DFT results

HSE06+D3 predicts that PbVO3Cl in Pnma has an atomic volume of 15.6 Å³/atom.
PBE0 predicts that monoclinic Cu2GeS3 in Cc has an atomic volume of 18.6 Å³/atom.
vdW-DF-cx gives C15 Rh2Sm an atomic volume of 17.6 Å³/atom. Experimentally, Rh2Sm (Fd-3m) has a volume of 17.61 Å³/atom (diffraction).
r2SCAN0 predicts that orthorhombic CaZrO3 in Pnma has an atomic volume of 12.7 Å³/atom. As measured, it has a volume of 12.87 Å³/atom (diffraction).
PBEsol gives Cu3Au-type Cu3Pt an atomic volume of 12.3 Å³/atom.
optB86b-vdW gives B2 CoZr an atomic volume of 15.8 Å³/atom. When CoZr (Pm-3m) is measured, the volume is 16.29 Å³/atom (diffraction).
revPBE+D3 gives Na5Al3F14 in P4/mnc an atomic volume of 12.0 Å³/atom. Experimentally, it has a volume of 11.63 Å³/atom (diffraction).
HSEsol predicts that monoclinic Ti4Sm2BaO12 in Pm has an atomic volume of 11.8 Å³/atom.
vdW-DF-cx predicts that tetragonal TiPbO3 in P4mm has an atomic volume of 12.5 Å³/atom. Experimentally, TiPbO3 (P4mm) has a volume of 12.63 Å³/atom (diffraction).
PBE gives otavite (CdCO3) in R-3c an atomic volume of 12.0 Å³/atom. Measurements on it find a volume of 11.39 Å³/atom (diffraction).
optB88-vdW gives monoclinic CrP4 in C2/c an atomic volume of 15.2 Å³/atom.
MS2 gives rhombohedral BiI3 an atomic volume of 46.6 Å³/atom. Experimentally, BiI3 (R-3) has a volume of 42.23 Å³/atom (diffraction).
PBE+D3 gives bcc Fe an atomic volume of 11.1 Å³/atom. In experiments on it, the volume is 11.70 Å³/atom (8 K, diffraction).
AM05 predicts that AsI3 in R-3 (remark: it relaxed far from the starting structure) has an atomic volume of 66.0 Å³/atom. Experimentally, it has a volume of 40.19 Å³/atom (diffraction).
optB86b-vdW gives rhombohedral OsCa3LiO6 in R-3c an atomic volume of 12.0 Å³/atom. Measurements on it find a volume of 12.17 Å³/atom (290 K, diffraction).
r2SCAN+D4 gives Cs2HgCl4 in Pnma an atomic volume of 35.7 Å³/atom. In the lab, it shows a volume of 35.14 Å³/atom (diffraction).
B3LYP gives cubic Al20V2La in Fd-3m an atomic volume of 17.1 Å³/atom. Experiment gives it a volume of 16.99 Å³/atom (diffraction).
PBE predicts that 3R-ZrCl2 in R3m has an atomic volume of 25.3 Å³/atom. Experimentally, it has a volume of 21.33 Å³/atom (diffraction).
SCAN predicts that trigonal Zn2CaN2 in P-3m1 has an atomic volume of 12.2 Å³/atom.
vdW-DF2 predicts that α-Cr2O3 has an atomic volume of 10.3 Å³/atom. Experiment gives it a volume of 9.65 Å³/atom (diffraction).
r2SCAN0 gives orthorhombic WBi2O6 in Pca21 an atomic volume of 13.7 Å³/atom. As measured, it has a volume of 13.53 Å³/atom (296 K, diffraction).
r2SCAN+rVV10 gives B2 RhHo an atomic volume of 19.0 Å³/atom. Experiment gives it a volume of 19.44 Å³/atom (diffraction).
vdW-DF-cx predicts that alpha-MoSi2 in I4/mmm has an atomic volume of 13.4 Å³/atom. In experiments on it, the volume is 13.42 Å³/atom (diffraction).
r2SCAN predicts that chalcopyrite InAgSe2 has an atomic volume of 28.1 Å³/atom. As measured, it has a volume of 27.00 Å³/atom (diffraction).
PBE predicts that A-type Pr2O3 in P-3m1 has an atomic volume of 16.1 Å³/atom. In the lab, Pr2O3 (P321) shows a volume of 15.40 Å³/atom (diffraction).
HSE06 predicts that CsSmGeSe4 in P212121 has an atomic volume of 32.6 Å³/atom. When it is measured, the volume is 31.04 Å³/atom (298 K, diffraction).
r2SCAN gives BiMnO3 in C2/c an atomic volume of 12.2 Å³/atom.
OFR2 gives D022 Pt3V in I4/mmm an atomic volume of 14.5 Å³/atom. As measured, Pt3V (I4/mmm) has a volume of 14.36 Å³/atom (diffraction).
PBE+D3 predicts that gadolinium gallium garnet (Ga5Gd3O12) has an atomic volume of 12.0 Å³/atom. Experiment gives Ga5Gd3O12 (Ia-3d) a volume of 11.87 Å³/atom (diffraction).
r2SCAN+D4 gives chromite (Cr2FeO4) an atomic volume of 10.3 Å³/atom. Measurements on it find a volume of 10.50 Å³/atom (diffraction).
r2SCANh gives chalcopyrite ZnGeP2 in I-42d an atomic volume of 19.8 Å³/atom. Experiment gives it a volume of 20.05 Å³/atom (diffraction).
SCAN gives beta-BiKSe2 an atomic volume of 30.2 Å³/atom. In experiments on it, the volume is 30.22 Å³/atom (298 K, diffraction).